crystal, space group, system, theory, remark, result, expt.
InAlPBi, R3m, -, DFT (PBE), doubtful: it includes the strain energy of another functional's geometry, formation energy 0.0 eV atom⁻¹, -
cubic BAs, "F-43m, No. 216", sheared by +2.25% between the [110] and [001] axes, GFN1-xTB (tight binding), -, hole effective mass m_h* harmonically averaged over directions 0.203 m0; energy difference ΔE with respect to the unstrained lattice 3.176 meV per atom; shear stress τ 3.457 GPa, -
Ca2NI, "R-3m, No. 166", uniaxial [11-20] strain of -3%, CHGNet 0.3.0 (machine-learned potential), -, volume 23 Å³/atom, -
CrCo2Si Heusler alloy, -, -, RPBE, -, magnetization M 1.0 μB/atom, -
CrVCdO4, "Cmcm, No. 63", -, DFT (r2SCAN), -, "computed gap between occupied and unoccupied bands at the sampled k-points (may overestimate the band gap, reported as 0 below 0.1 eV) 0.00 eV", -
Mn2HgSSe2, "Imm2, No. 44", using the HgZn2SSe2 cell parameters, DFT (PBE), -, mean nearest-neighbour (NN) spacing 2.472 Å; average Mn-site bond length (4 nearest neighbors) 2.479 Å, -
WZrO5, "Pm, No. 6", -, rev-vdW-DF2, -, CBM effective mass 0.64 m0, -
In4TeSeS2, P3m1, "+3% biaxial strain in the (0001) plane, other dimensions held", HSE03, "doubtful: the step to a band edge, which was taken from another method's bands, may not hold here", "computed direct gap E_g,dir 0.527 eV", -
Zn2CdSe3, "P3m1, No. 156", uniaxial [11-20] strain of +1%, DFT (r2SCAN), -, volume 25 Å³/atom, -
CuPt-ordered GaAlAs2, R3m, -, SCAN, -, volume 23 Å³/atom, -
6H-SiC, P63mc, -, Vashishta (force field), -, volume 10 Å³/atom, "volume = 10.36 Å³/atom (6-layer polytype, diffraction)"
CuPt5Mn6, "Pmmm, No. 47", "(010) biaxial strain, ε = -2.4%", DFT (PBE), -, lattice parameter along the a axis 2.843 Å; b lattice parameter 7.197 Å; c lattice constant 8.555 Å; density 12.98 g/cm^3; mean nearest-neighbour (NN) spacing 2.688 Å; shortest center-to-vertex distance in the Pt coordination polyhedron 2.675 Å, -
Sn2GePb5, "Pmm2, No. 25", -, DFT (LDA), -, N(E) within ~0.2 eV of E_F 0.217 states/eV per atom, -
BiSbSe3, "Cc, No. 9", -, DFT (PBEsol), doubtful: the gap is so narrow that the bands may be inverted, hole effective mass m_h* harmonically averaged over directions 0.510 m0, -
CoMnSSe, "P-6m2, No. 187", -, MACE-MPA-0 (machine-learned potential), -, wavenumber of the lowest-lying optical phonon at the Brillouin zone centre (negative if imaginary) -42.54 cm^-1, -
Cu2AgGe, "Pm, No. 6", uniaxial [010] strain of -1.5%, PET-OMAD-S (machine-learned potential), -, energy difference ΔE with respect to the unstrained lattice 0.746 meV per atom; uniaxial normal stress (compression negative) -1.165 GPa, -
ordered In0.75Al0.25Sb, "R3m, No. 160", "(0001) biaxial strain, ε = +4.5%", DFT (PBEsol), -, energy difference ΔE with respect to the unstrained lattice 35.69 meV per atom; average in-plane stress (σ_xx + σ_yy)/2 (tensile > 0) 3.588 GPa, -
ZnBa3P2Te, "P4/mmm, No. 123", -, DFT (PBE), -, "computed direct gap E_g,dir 0.739 eV", -
RbO3Cl, "R3m, No. 160", uniaxial [1-100] strain of -0.8%, PBE0, -, computed band gap 7.8 eV, -
ordered CoGe0.4Si0.6, "C2/m, No. 12", "(001) biaxial strain, ε = +0.75%", DFT (PBEsol), -, longest center-to-vertex distance in the Ge coordination polyhedron 2.717 Å; relative change in the (001) interplanar spacing -0.915 %, -
AlCuAgPt, "Pmmm, No. 47", "(001) biaxial strain, ε = +1%", EAM (force field), doubtful: it relaxed to a cell whose proportions differ from the given one's by over 8%, volume 15 Å³/atom, -
brookite TiO2, Pbca, -, hybrid DFT (HSE06), -, computed band gap 3.8 eV, band gap = 3.2 eV (brookite)
AlYSc4N6, "C2, No. 5", -, DFT (PBE), -, bulk modulus B_0 191 GPa, -
cubic diamond (C), -, "(110)-plane biaxial strain: +3%, cell clamped out of plane", AIREBO (force field), without LO-TO splitting, highest-frequency Γ mode without LO–TO splitting 1559 cm^-1, "unstrained C (diamond, Fd-3m): highest zone-centre phonon = 1331 cm⁻¹ (Raman)"